DFT results

We ran SevenNet-0 (machine-learned potential) on tetragonal sodium lanthanum titanate (space group I4̄2m, tetragonal) (+2.4% biaxial strain in the (001) plane) and found that its volume is 12.2 Å³ per atom.
As measured, unstrained ZnTe (F-43m) has a volume of 28.08 Å³/atom (diffraction). When sphalerite zinc telluride (+3.6% biaxial strain in the (001) plane) is calculated with DFT (LDA), the volume is 27.5 Å³ per atom.
We ran PBE+D3(BJ) on Zn2SeS (space group P-4m2) (+2% biaxial strain in the (001) plane) and found that its volume is 21.2 Å³ per atom.
When monoclinic InAg₇O₄ (space group C2/m, monoclinic) is calculated with DFT-PBE, the volume is 19.3 Å³ per atom.
When CuIn4 (space group I4/mmm) (+3% uniaxial strain along [001]) is calculated with PET-MAD-S 1.6 (machine-learned potential) (remark: doubtful: it relaxed to a cell whose proportions differ from the given one's by over 8%), the volume is 22.5 Å³ per atom.
We ran DFT-PBE on orthorhombic strontium hafnium oxide (space group Cmcm, orthorhombic) (-1% uniaxial strain along [100]) and found that its volume is 13.8 Å³ per atom.
When trigonal MoSiC₂ (space group P3m1, trigonal) (+3% biaxial strain in the (10-10) plane) is calculated with DFT-r2SCAN, the volume is 12.1 Å³ per atom.
When BN (F-43m) is measured, the volume is 5.91 Å³/atom (diffraction). When cubic boron nitride (space group F4̄3m, cubic) is calculated with revPBE, the volume is 6.0 Å³ per atom.
When monoclinic Cs₄PbSnSe₆ (space group Cm, monoclinic) (+3% biaxial strain in the (001) plane) is calculated with DFT (LDA), the volume is 38.5 Å³ per atom.
Measurements on unstrained AlCu (C2/m) find a volume of 14.03 Å³/atom (diffraction). When AlCu (space group R-3m) (-2% biaxial strain in the (0001) plane) is calculated with EAM (force field), the volume is 12.6 Å³ per atom.
Experimentally, unstrained K2SnCl6 (P4/mnc) has a volume of 27.61 Å³/atom (diffraction). We ran DFT-r2SCAN on tetragonal potassium hexachlorostannate(IV) (-1.5% uniaxial strain along [001]) and found that its volume is 27.8 Å³ per atom.
In the lab, In (I4/mmm) shows a volume of 25.49 Å³/atom (diffraction). We ran MS2 on bcc indium metal and found that its volume is 25.6 Å³ per atom.